Ti3TaNb2W3Al3 (Imm2), -1% (001) biaxial strain
functional: PET-OMat-S+D3(BJ) (machine-learned potential)
volume per atom: 16.0 Å³ per atom

NbWSiP (Imm2)
functional: TM
volume per atom: 15.2 Å³ per atom

NiPdP (P-62m)
functional: vdW-DF2
volume per atom: 14.8 Å³ per atom

rock-salt HgO (Fm-3m)
functional: rev-vdW-DF2
remark: doubtful: two programs disagree under rev-vdW-DF2
volume per atom: 14.6 Å³ per atom
experiment: HgO (Imm2): volume 16.13 Å³/atom (diffraction)

V2Fe (P-3m1)
functional: r²SCAN
volume per atom: 11.9 Å³ per atom

NbMoSi4 (P4/mmm)
functional: HSE
volume per atom: 13.9 Å³ per atom

Cu2ZrTe3 (C2/m), 2 GPa
functional: GGA-PBEsol
volume per atom: 23.1 Å³ per atom

orthorhombic magnesium silicon nitride, +2.25% (100) biaxial strain
functional: PET-OMAD-S (machine-learned potential)
volume per atom: 11.0 Å³ per atom

YSeI (Pmmn)
functional: HSE06+D3
volume per atom: 36.3 Å³ per atom

L12 MnZn3 (Pm-3m)
functional: MACE-MPA-0 (machine-learned potential)
remark: not the ground state
volume per atom: 14.1 Å³ per atom
experiment: volume 14.38 Å³/atom (diffraction)

SrCd2TeO6 (R-3)
functional: optPBE-vdW
volume per atom: 14.5 Å³ per atom

L10 NiFe (P4/mmm)
functional: MACE-MPA-0 (machine-learned potential)
volume per atom: 11.4 Å³ per atom
experiment: volume 11.49 Å³/atom (diffraction)